Within PET-MAD-S 1.6 (machine-learned potential), Sc₂ZrGaC (P4/mmm, #123) is found to have a volume of 17.8 Å³/atom.

Hf₂ZrTiO₈ (Imm2, #44) was studied in r²SCAN, where its volume equals 12.0 Å³/atom.

Experimentally, Nb2O5 (C2/c) has a volume of 11.91 Å³/atom (diffraction). Within HSE03, Nb₂O₅ (Ama2, #40) is found to have a volume of 22.6 Å³/atom.

ZrRuCoGa (F-43m, #216) was studied in DFT-LDA, where its volume equals 14.0 Å³/atom.